Computed values

Sc₅Bi₄Te in #139, on the lattice of Sc5Bi4Se by DFT (PBEsol) => electronic density of states near the Fermi level (within about 0.2 eV) 0.307 states/eV per atom
Ag₅NO₄Se in #129 by HSE06 hybrid DFT => theoretical lowest direct bandgap 1.631 eV
Li₂Ba₇Cd₂P₁₂O₄₀ in #2 by DFT (PBEsol) => CBM effective mass 1.00 m_e
SrCaIrRh₃ in #160, +3% biaxial strain in the (11-20) plane, other dimensions held by DFT (PBEsol) => electronic density of states near the Fermi level (within about 0.2 eV) 1.169 states/eV per atom, strain energy 30.01 meV/atom, direction-averaged in-plane stress σ_ip (positive for tension) 8.255 GPa
Sn₂In₂Te₅ in #156, P3m1 order with 36% unlike pairs by DFT-LDA => electronic density of states near the Fermi level (within about 0.4 eV) 0.347 states/eV per atom
TiMo₃Se₆Te₂ in #44, +0.75% biaxial strain in the (010) plane by r2SCAN+D3(BJ) => average volume per atom 22.2 Å³ per atom
C₈H₁₂ in #15, at 4 GPa by TASK => harmonic mean of the directional hole effective masses 4.162 m_e
CoTa2O6 in P42/mnm by DFT (PBEsol) => largest atomic spin magnetic moment 2.548 μ_B
thortveitite-type scandium disilicate, at 10 GPa by GW (G0W0 from HSE06) => theoretical lowest direct bandgap 8.163 eV, median energy of optical transitions 14.23 eV
Ba₂Ag₂S₂Se in #12 by r2SCAN meta-GGA => CBM effective mass 0.31 m_e
FeCuSe₃ in #148 by HSE06 hybrid DFT (remark: doubtful: it includes the strain energy of another functional's geometry) => formation energy -0.01 eV/atom
ZrO2 in Pca21 by HSE06 hybrid DFT => a 5.269 angstrom, lattice constant b 5.061 angstrom, unit-cell parameter c 5.086 angstrom, crystal density 6.035 g/cm^3, ⟨d_NN⟩ 2.066 angstrom, minimum first-shell distance around Zr 2.036 angstrom [observed: a = 5.26, b = 5.068, c = 5.077 Å (diffraction, on the paper's own axes); ZrO2 (phase not stated): density 6.1 g/cm³ (structural zirconia ceramic)]
PNO₂F₆ in #12 by HSE06+D3 => theoretical bandgap 5.74 eV
Li₂CrBr₄ in #12 by vdW-DF-C09 => largest atomic spin magnetic moment 3.698 μ_B
Pd₅SnPb in #123, +1% uniaxial strain along [001] by PET-MAD-S 1.6 (machine-learned potential) => average volume per atom 18.0 Å³ per atom
Sr2MgH6 in P-3m1 by HSE06 hybrid DFT => theoretical bandgap 3.72 eV